Simulation summary

* monoclinic Lu6CdSnO12 (lutetium cadmium tin oxide) in C2/c, #15: HSE06 volume per atom 13.8 A^3/atom
* VCo12Ni10B6 in Fm-3m: r2SCAN volume per atom 9.6 A^3/atom
* monoclinic zinc metasilicate in C2/c, #15: r2SCAN volume per atom 10.7 A^3/atom; vs expt.: ZnSiO3 (Pbca): volume 10.91 Å³/atom (diffraction)
* BaCaSn4 in P-3m1: r2SCAN volume per atom 33.1 A^3/atom
* orthorhombic indium vanadate in Pnc2, #30: r2SCAN volume per atom 11.4 A^3/atom; vs expt.: InVO4 (Cmcm): volume 13.53 Å³/atom (diffraction)
* monoclinic FFeMoO4 in C2/c, #15: r2SCAN volume per atom 15.2 A^3/atom
* tetragonal Sc-Hg-Sn compound ScHg2Sn in I4/mmm, #139: r²SCAN+rVV10 volume per atom 23.5 A^3/atom
* orthorhombic Mg-Fe-Ga compound MgFeGa in Pnma, #62: r2SCAN volume per atom 15.4 A^3/atom
* orthorhombic Nb4Ge3 (niobium germanide) in I222, #23: r2SCAN volume per atom 16.7 A^3/atom
* monoclinic B2H2O5Sr in P21/c, #14: optB86b-vdW volume per atom 8.8 A^3/atom
* monoclinic PbZr3O2 (lead zirconium oxide) in C2/m, #12: r²SCAN+rVV10 volume per atom 17.6 A^3/atom
* Ti2ON2 in Ibca: r²SCANh volume per atom 10.4 A^3/atom
* monoclinic Hf-V-Co compound HfV2Co in Cm, #8: r2SCAN volume per atom 14.6 A^3/atom
* LuSc2V3Ge3 in Immm: r2SCAN volume per atom 18.2 A^3/atom
* La5As4H in I4/m: r2SCAN volume per atom 28.5 A^3/atom
* TmFe8Si4 in I4/mmm: r2SCAN volume per atom 12.6 A^3/atom